DFT results

compound	space group	case	theory	remark	result	observed
orthorhombic WMo₃S₂Te₆	Pmm2	neutral S_Te (site 1 of 3), 24-atom cell, chemical potentials of the pure elements	DFT (r2SCAN)	doubtful: it includes the strain energy of another functional's geometry	E_form -1.14 eV	-
monoclinic Y₄N₂STe₂	C2/m	-	DFT (LDA)	doubtful: it includes the strain energy of another functional's geometry	formation energy -2.02 eV per atom	-
MnGaGe	I4/mmm	neutral Ge vacancy, 30-atom cell, from the pure elements	DFT (r2SCAN)	-	E_form 1.38 eV	-
monoclinic YLuBi₂O₈	C2	-	DFT (r2SCAN)	-	average volume per atom 13.0 A^3/atom	-
triclinic LaRhAl₁₁	P1̄	neutral Rhᵢ, 26 atoms per supercell	DFT (r2SCAN)	-	largest displacement of a host atom 1.012 Å	-
orthorhombic CaNiIn₄ (110)	Cmcm	8.5 Å thin film	DFT (LDA)	doubtful: it includes the strain energy of another functional's geometry	surface energy per unit area 1.05 J m⁻²	-
tetragonal diiron boride (Fe₂B)	I4/mcm	Pt_Fe, 1-in-16 replacement	DFT-PBEsol	-	length of lattice vector a 5.028 Å; c lattice constant 4.212 Å; average distance from the dopant site to its 15 nearest neighbors 2.526 Å; change in average atomic volume 3.123 %	-
La3NiIn3Ge2	P-62m	(10-10) surface, 19.4 Å film	DFT (r2SCAN)	-	nearest-neighbor distance averaged over all atoms 2.903 Å; film thickness (nucleus to nucleus) 18.10 Å; shortest interatomic distance 2.783 Å	-
trigonal barium disilicide	-	-	PET-MAD-S 1.6 (machine-learned potential)	-	average volume per atom 25.4 A^3/atom	volume 25.20 Å³/atom (diffraction)
CrSi2-type niobium digermanide	-	W_Nb, 1-in-9 replacement	OFR2	doubtful: it includes the strain energy of another functional's geometry	energy of substitution 1.44 eV	-
monoclinic Zr₃NbSi₄C₈	Pm	P_C (site 1 of 8), 1-in-16 replacement	hybrid DFT (HSE06)	doubtful: it includes the strain energy of another functional's geometry	energy of substitution 1.15 eV	-
trigonal Sr₂CN₂F₂	P3̄m1	-	DFT (r2SCAN)	-	length of lattice vector a 4.032 Å; c lattice constant 8.355 Å	-
Au₃Cu₂	-	(001)-oriented film, thickness ≈ 13 Å, indexed as {111} in the underlying tetragonal cell, Ag substituted for the outermost Au	HISS+SOC	doubtful	electronic density of states near the Fermi level (within about 0.2 eV) 0.247 states/eV per atom	-
Mg2Pb3S3Se2	R-3m	-	DFT (r2SCAN)	-	calculated band-gap energy 0.83 eV	-
CuAu3Ag6	C2	-	DFT (r2SCAN)	doubtful: the k-mesh, or the interpolation on it, may be too coarse	electronic density of states near the Fermi level (within about 0.4 eV) 0.254 states/eV per atom	-
In3Ga3PAs5	Pm	neutral In-on-Ga antisite (site 2 of 3), 24-atom cell, from the pure elements	DFT-PBEsol	-	E_form 0.31 eV	-
trigonal ordered InP₀.₅Sb₀.₅	P3̄m1	-	DFT (r2SCAN)	-	electronic density of states near the Fermi level (within about 0.4 eV) 0.402 states/eV per atom	-
tetragonal Ti₂Au₃	I4/mmm	-	DFT-PBEsol	-	total magnetic moment per atom 0.14 μB/atom	-
orthorhombic In₈PCAs₆	Amm2	middle dopant pair	GFN1-xTB (tight binding)	-	defect pairing energy (negative when pairing is favourable) 0.009 eV	-
tetragonal Sc₅Rh₄Sn	P4/mmm	neutral Sn_Rh (site 2 of 2), 40-atom cell, chemical potentials of the pure elements	r²SCAN+rVV10	-	E_form 1.66 eV	-
tetragonal Ga₂S₂Te	I4₁md	As_Te, 1-in-6 replacement	DFT-PBEsol	-	energy of substitution 1.34 eV	-
tetragonal SrCu₂O₂	I4₁/amd	Ca_Sr, 1-in-6 replacement	hybrid DFT (HSE06)	-	calculated largest energy gap near the Fermi level 3.108 eV; calculated energy gap between occupied and unoccupied states 3.108 eV	undoped SrCu2O2 (I41/amd): band gap 3.3 eV (298 K)
hexagonal Pt₃In	P6₃/mmc	neutral V_Pt, 24-atom simulation cell, In-rich chemical potentials	hybrid DFT (HSE06)	doubtful: it includes the strain energy of another functional's geometry	E_form 0.42 eV	-
L12 ScRh₃ (311)	-	3.5 Å thin film	DFT (r2SCAN)	-	calculated band-gap energy 0.00 eV	-
trigonal RaCd₂As₂ (112̄0)	P3̄m1	9.1 Å thin film	TM	-	VBM depth below vacuum 3.73 eV	-
monoclinic Bi₄Sb₂Se₄Te₅	Cm	two-dimensional crystal, 2 layers thick	HSEsol	doubtful	VBM depth below vacuum 5.46 eV	-
tetragonal Sn₂TiO₄	P4₂/mbc	-	r²SCAN+rVV10	-	formation energy -2.26 eV per atom	-
Fe2Co3Ir7	Cmmm	-	PET-OMat-S (machine-learned potential)	-	bulk modulus B_0 208 GPa	-
orthorhombic RuNi₅ (010)	Pmmn	15.0 Å thin film	DFT (r2SCAN)	-	total magnetic moment per atom 0.94 μB/atom	-
rhombohedral SiSbTe₃	R3̄	two-dimensional crystal, 4 layers thick	HSE12s	-	calculated band-gap energy 1.00 eV	bulk SiSbTe3 (R-3): band gap 0.6 eV (powder, optical absorption edge)
orthorhombic MnFe₄B₂P	Fmmm	Se_P, 1-in-4 replacement	hybrid DFT (HSE06)	-	electronic density of states near the Fermi level (within about 0.4 eV) 0.293 states/eV per atom; DOS spin polarization near E_F -27.43 %; total spin magnetic moment of the cell 49.25 μB; maximum spin magnetic moment on a single atom 3.094 μB	-
rhombohedral Ru₂Ni₂Cu₃ (112̄0)	R3m	6.4 Å thin film	DFT-PBEsol	-	nearest-neighbor distance averaged over all atoms 2.426 Å; film thickness (nucleus to nucleus) 4.956 Å; shortest interatomic distance 2.389 Å	-